Calculated properties

[MACE-MPA-0 (machine-learned potential)] Ba2LaAg3O7 [Pmmm, orthorhombic] (remark: without LO-TO splitting): top zone-centre optical mode = 596 cm^-1
[CHGNet 0.3.0 (machine-learned potential)] ZrOHCl [Pmm2, orthorhombic], -1.6% biaxial strain in the (001) plane (remark: doubtful: it relaxed to a cell whose proportions differ from the given one's by over 8%): E_strained − E_unstrained = 1.728 meV/atom, average in-plane normal stress (+ tensile, − compressive) = -1.594 GPa
[rVV10] ordered MnS0.5Se0.5 [P4mm, tetragonal], +1% biaxial strain in the (001) plane: largest atomic spin magnetic moment = 3.417 μB, E_strained − E_unstrained = 0.878 meV/atom, average in-plane normal stress (+ tensile, − compressive) = 0.664 GPa
[DFT (r2SCAN)] Sb2PCl2I, 2D form: VBM depth below vacuum = 5.16 eV
[PBE+D4] Se [P3_121, trigonal], at 1.5 GPa: cell volume per atom = 23.2 Å³/atom; vs observed: Se (P3121) at ambient pressure: volume 26.10 Å³/atom (diffraction)
[DFT (PBE)] Mn6CBi4 [P6_3/mmc, hexagonal]: net spin moment = 1.72 μB per atom
[rev-vdW-DF2] Mo4Se3Te5 [Pm]: cell volume per atom = 23.5 Å³/atom
[DFT (PBEsol)] MgSnZn2O4 [P-42m, tetragonal], -1.6% uniaxial strain along [001]: effective mass of electrons = 0.40 mₑ
[GFN1-xTB (tight binding)] ordered Ga0.125Al0.875As [P-4m2, tetragonal]: cell volume per atom = 22.0 Å³/atom
[DFT (PBEsol)] In5Al2N7 [C2, monoclinic], -0.8% biaxial strain in the (001) plane: lattice parameter a = 10.68 Å, lattice constant b = 4.763 Å, lattice parameter c = 7.643 Å, density = 6.267 g cm⁻³, average distance from each atom to its closest neighbor = 2.003 Å, distance from indium to the closest atom in its first coordination shell = 2.132 Å
[PET-OMat-S+D3(BJ) (machine-learned potential)] Sb2O3 [P-3m1], at 3 GPa: cell volume per atom = 13.7 Å³/atom; vs observed: Sb2O3 (Fd-3m) at ambient pressure: volume 17.10 Å³/atom (diffraction)
[DFT (PBEsol)] Ba3ZrTi2O9 [Pmm2, orthorhombic], -2% uniaxial strain along [001]: calculated band-gap energy = 2.15 eV
[optB88-vdW] dyscrasite (Ag3Sb) [Pmm2, orthorhombic], -1% uniaxial strain along [001]: calculated band-gap energy = 0.00 eV; vs observed: unstrained Ag3Sb (phase not stated): band gap 0 eV (metallic, no gap)
[Stillinger-Weber (force field)] ordered W0.5Mo0.5Se2, 2D form, +2.25% uniaxial strain along a shortest lattice vector: E_strained − E_unstrained = 5.482 meV/atom, uniaxial membrane stress (negative in compression) = 2.466 N/m
[DFT (PBEsol)] cubic K2SiF6 [Fm-3m], +1.5% uniaxial strain along [111]: softest optical mode frequency at q = 0 (negative if unstable) = 33.83 cm^-1, one-third of the trace of the high-frequency dielectric tensor = 1.912, directionally averaged long-wavelength refractive index = 1.383, optical anisotropy Δn (ne − no) = 0.000; vs observed: unstrained K2SiF6 (Fm-3m): refractive index 1.339 (single crystal, at 589 nm, 298 K)
[DFT (PBE)] LaLuO3 [P3m1, trigonal], -2.4% biaxial strain in the (0001) plane: E_strained − E_unstrained = 14.90 meV/atom, average in-plane normal stress (+ tensile, − compressive) = -6.881 GPa
[DFT (PBEsol)] Y2ScAlN4 [P4mm, tetragonal]: E_f = -1.62 eV/atom
[HSE06@PBE] wurtzite CdSe [P6_3mc, hexagonal], started as Cmc21: calculated lowest direct band-gap energy E_dir = 1.372 eV; vs observed: band gap 1.7 eV (300 K)
[DFT (PBE)] BiSbTe3, 2D form: electron affinity χ = 4.47 eV
[SCAN] rutile HfO2 [P4_2/mnm, tetragonal]: calculated band-gap energy = 4.46 eV; vs observed: HfO2 (phase not stated): band gap 5.68 eV (approximate value)
[DFT (PBEsol)] PbFCl-type SrFCl: softest optical mode frequency at q = 0 (negative if unstable) = 104.6 cm^-1, one-third of the trace of the high-frequency dielectric tensor = 2.991, directionally averaged long-wavelength refractive index = 1.730, optical anisotropy Δn (ne − no) = -0.019; vs observed: electronic permittivity 2.645 (along c), refractive index 1.644 (at 589 nm, in the basal plane, grain immersion in white light)
[DFT (r2SCAN)] sulvanite-type Cu3NbS4: Hill-averaged shear modulus GH = 27.18 GPa, Young's modulus E in the Hill approximation = 67.42 GPa, elastic stiffness constant C11 = 100.9 GPa, elastic stiffness constant C12 = 14.46 GPa, elastic stiffness constant C44 = 19.74 GPa
[optB86b-vdW] ordered W0.75Mo0.25S2 [P-6m2, hexagonal], -0.5% uniaxial strain along [1-100]: calculated lowest direct band-gap energy E_dir = 1.529 eV; vs observed: W0.75Mo0.25S2 (alloy, P63/mmc): band gap 2.27 eV (1 layer, 300 K, scanning tunnelling spectroscopy)
[PBE+D3] Ca3Ga8 [Immm, orthorhombic], +1% biaxial strain in the (001) plane: N(E) within ~0.4 eV of EF = 0.355 states/eV per atom
[DFT (PBE)] FeNiTi2O6 [R3, rhombohedral], +1% biaxial strain in the (0001) plane: largest atomic spin magnetic moment = 3.664 μB, E_strained − E_unstrained = 1.960 meV/atom, average in-plane normal stress (+ tensile, − compressive) = 3.405 GPa
[DFT (PBEsol)] Fe3GaB [Pm-3m, cubic], on the lattice of Fe3GaN: average distance from each atom to its closest neighbor = 2.021 Å, mean bond length between the B site and its 6 nearest neighbours = 1.866 Å
[SevenNet-l3i5 (machine-learned potential)] Ta2NbN3 [P-6, hexagonal], -0.5% biaxial strain in the (0001) plane: cell volume per atom = 11.6 Å³/atom
[PBEsol+SOC] MoVN2 [P4/mmm, tetragonal]: Fermi velocity averaged over the Fermi surface = 4.389 10⁵ m/s
[MACE-MPA-0 (machine-learned potential)] Ni9Al3C [P4/mmm, tetragonal]: E_f = -0.37 eV/atom
[DFT (r2SCAN)] LaFe3B4O12 [R32], +0.75% biaxial strain in the (0001) plane (remark: not the ground state): cell volume per atom = 10.3 Å³/atom; vs observed: unstrained LaFe3B4O12 (R32): volume 10.09 Å³/atom (diffraction)
[PBE+D3(BJ)] Mg2PBr [R3m, rhombohedral]: K0 = 32 GPa
[WC] In3PAs2 [P3m1, trigonal]: cell volume per atom = 27.1 Å³/atom